Calculated properties

Compound  Symmetry  System  experimental value  Functional  Remark  Result
Sc2RuBiO6  #146  +1.5% biaxial strain in the (0001) plane  -  r2SCAN  -  magnetic moment 0.10 μ_B/atom
ZrTa3Si4  Pmm2  -  -  PET-OMat-S (machine-learned potential)  -  cell volume per atom 16.7 Å3/atom
YScAl2O6  #164  -  -  r2SCAN  -  electron band mass 0.43 m_e
Na4AuBiS4  #12  -  -  PET-MAD-S 1.6 (machine-learned potential)  -  modulus of rigidity (Hill average) 9.67 GPa; Hill-averaged Young's modulus 26.36 GPa
Ba2YCu5S6  #12  -  -  PBE  -  cell volume per atom 20.6 Å3/atom
SnMg3Hf4O12  #204  -  -  PBEsol  doubtful  hole effective mass (harmonic mean over directions) 9.335 m_e
cubic PbZrO3  #221  -  -  TPSS  doubtful  hole effective mass (harmonic mean over directions) 1.573 m_e
Zr3NbNi2  #227  -  -  PBE  -  enthalpy of formation -0.23 eV atom⁻¹
β-GaSe  #194  +0.8% biaxial strain in the (0001) plane  unstrained GaSe (P63/mmc): band gap 2.0 eV  r2SCAN  -  calculated band gap E_g 1.16 eV
hcp Ta  P63/mmc  -  -  optB88-vdW  doubtful  mean Fermi velocity ⟨v_F⟩ 4.516 10⁵ m/s
MnNi2TiO6  #146  -  -  PBEsol  -  hole effective mass (harmonic mean over directions) 1.432 m_e; largest atomic spin magnetic moment 2.359 μ_B
TeN2  #194  on the lattice of WN2  -  PBEsol  without LO-TO splitting  highest optical phonon frequency at Γ 1472 1/cm